DFT results

BiCoO₉Sr₂Ti₂ (space group P3̄m1) by r²SCAN+rVV10 => modulus of rigidity 102 GPa, Young's modulus 263 GPa
CuInO2 (space group R-3m), temperature: 300 by Boltzmann equation in PET-MAD, on a structure that the potential relaxed and DFT didn't => Tr(κL)/3 at 300 K (BTE, ML interatomic potential) 17.93 W/m-K, largest principal value of the lattice thermal conductivity tensor at 300 K (machine learning interatomic potential, phonon BTE) 24.61 W/m-K, phonon thermal conductivity κph in the direction where it is lowest, from the Boltzmann equation with an ML potential at 300 K 14.60 W/m-K, κph anisotropy ratio (max/min, 300 K, MLFF + BTE) 1.69, orientation-averaged phonon thermal conductivity at 300 K excluding phonon-isotope scattering (BTE with MLIP force constants) 18.30 W/m-K, phonon ⟨Γ/ω⟩ at 300 K (MLIP, BTE) 1.37 %
CoFe₂ (space group I4/mmm), start: r²SCAN by G0W0 from r²SCAN => excited-electron lifetime at 2 eV from one-shot GW 5.9 fs, G₀W₀ IMFP for 2 eV electrons 1.6 nm, G0W0 quasiparticle lifetime of holes 2 eV below the Fermi level 12.5 fs, hole IMFP at 2 eV (G0W0) 2.6 nm, G₀W₀ IMFP for 5 eV electrons 1.2 nm, single-shot GW IMFP of majority-spin electrons divided by that of minority-spin electrons at 2 eV 16.8
H₄NiSm (space group Cmcm) by DFT (r2SCAN) (remark: 4f moments left out) => magnetic moment 0.00 Bohr magnetons per atom
Mg₁₁NiO₁₂ (space group P4/mmm) by r²SCAN+U => incompressibility 170 GPa
BBe₂CuS₄ (space group I4̄) by DD-RSH-CAM with spin-orbit coupling => theoretical energy band gap 3.49 eV
OV₂ (space group P4₂/mnm) by r²SCAN, with independent particles => imaginary part of the film's refractive index at 365 nm 2.90, film refractive index at 365 nm 2.73
BaNb₆O₂₁Rb₆Sn (space group R3) by DFT-PBEsol => maximum longitudinal piezoelectric stress coefficient 8.52 C/m², d33,max 178.7 pC/N, highest longitudinal piezoelectric g constant 85.2 mV m/N, maximum shear-mode piezoelectric charge coefficient 354.1 pC/N, dh 26.2 pC/N, maximum thickness-extensional electromechanical coupling k_t² 50.4 %
Cu₃NaS₈ (space group R3̄) by DFT (r2SCAN) => spectral width of the transparent region above the lowest plasmon frequency 0.00 eV, width of the photon-energy range with indefinite permittivity 0.00 eV, metric chroma (C*) 28, lightness L* 38, red–green coordinate a* 21, CIE 1976 colour parameter b* -18
Zr2Ni2InBi (space group I-42d) by hybrid DFT (HSE06) => theoretical energy band gap 0.50 eV
potassium cuprate(III) (space group I4₁/amd) by r²SCAN+U => E_f -1.08 eV/atom
PtTe8 (space group Fmmm) by r²SCAN+rVV10 => density 7.37 g/cm^3, E_compound − E_competing phases 45 meV per atom, cohesive energy 2.97 eV/atom, density of states at the Fermi level 0.25 per eV per atom
C₃CrHf₂ (space group P6₃/mmc) by DFT (r2SCAN) => V/N 11.1 Å³ per atom
AlCu₂ITe₂ (space group I4̄m2) by DFT (r2SCAN) => theoretical energy band gap 1.16 eV
NaCl-type dysprosium monoantimonide by DFT-PBEsol => bulk resistivity at room temperature 18.1 μΩ-cm
chromium dinitride (space group P6̄m2) by DFT (r2SCAN) => incompressibility 347 GPa [observed: CrN2 (P63/mmc): bulk modulus 286 GPa (in situ high-pressure X-ray diffraction)]